Calculated properties

[HSEsol] (010) monoclinic Pb3SnS4 surface [P2_1/m], 4.1 Å slab: calculated smallest direct gap = 2.300 eV
[r2SCAN+D4] trigonal Na3InCl6 [P-31c]: calculated smallest direct gap = 4.603 eV
[LDA] (11-20) trigonal HgZn2Te3 surface [P3m1], 6.6 Å slab: calculated smallest direct gap = 1.535 eV
[PBEsol] (10-10) trigonal Ga6P5As surface [P31m], 5.8 Å slab: calculated smallest direct gap = 1.363 eV
[HSE06] (100) tetragonal ordered Mg0.2Cd0.8Se surface [I-4], 19.1 Å slab: calculated smallest direct gap = 1.435 eV
[HSE06+D3(BJ)] Hf3SSe2Te3 [R3]: calculated smallest direct gap = 1.270 eV
[PBEsol] RbScO2 [I-42d], (110) surface, 4.2 Å film: calculated smallest direct gap = 2.618 eV
[r2SCAN] Rb2NaRhBr6 [P-3m1]: calculated smallest direct gap = 1.879 eV
[HSE06] (010) monoclinic Ta2SnO6 surface [C2/m], 5.8 Å slab: calculated smallest direct gap = 3.963 eV
[LDA] trigonal tricalcium dinitride [P-3m1]: calculated smallest direct gap = 2.036 eV; vs observed: Ca3N2 (α, anti-bixbyite, Ia-3): band gap = 1.55 eV
[r2SCAN+D3(BJ)] WMoSe2Te2 [Cm], sheet, 1 layer: calculated smallest direct gap = 1.241 eV
[HSE06] (110) tetragonal ordered CdS0.5Se0.5 surface [I4_1/amd], 7.8 Å slab: calculated smallest direct gap = 0.978 eV
[HISS] (110) orthorhombic Cs2Sb surface [Pnma], 8.8 Å slab: calculated smallest direct gap = 0.184 eV
[EV93] (010) alpha-ruthenium tetraphosphide surface, 9.3 Å slab: calculated smallest direct gap = 0.562 eV; vs observed: bulk RuP4 (r, CdP4 type, P21/c): band gap = 0.38 eV (powder, 300 to 500 K, thermal gap, twice the resistivity activation energy, resistivity vs temperature)
[WC] (100) orthorhombic ordered K0.2Na0.8I surface [Immm], 9.2 Å slab: calculated smallest direct gap = 3.295 eV
[HSE06] (100) orthorhombic caesium tetrachloroaluminate surface [Pnma], 11.6 Å slab: calculated smallest direct gap = 6.718 eV
[PBEsol] Si [Ia-3], (110) surface, 7.0 Å film, hydrogen-capped: calculated smallest direct gap = 0.994 eV; vs observed: bulk Si (Ia-3): band gap = 0.03 eV (far-infrared transmission)
[SG4] CaCu2GeS4 [I-42m]: calculated smallest direct gap = 1.251 eV
[HSE06] (010) monoclinic CsRbHOCl surface [Cm], 8.6 Å slab: calculated smallest direct gap = 4.128 eV
[HSE06] (100) monoclinic LiAuS2 surface [C2/m], 13.4 Å slab: calculated smallest direct gap = 2.011 eV
[rVV10] rhombohedral indium(II) telluride [R-3m], sheet, 3L: calculated smallest direct gap = 0.481 eV; vs observed: InTe (P63/mmc): band gap = 1.8 eV (film, 2 layers, scanning tunnelling spectroscopy)
[HISS] (100) tetragonal sodium tetrathiotantalate surface [I-42m], 9.2 Å slab: calculated smallest direct gap = 3.013 eV
[r2SCAN] (010) monoclinic Sn6S2SeTe3 surface [C2/m], 12.9 Å slab: calculated smallest direct gap = 0.844 eV
[LDA] (001) orthorhombic Li9BiSb2 surface [Immm], 20.8 Å slab: calculated smallest direct gap = 0.749 eV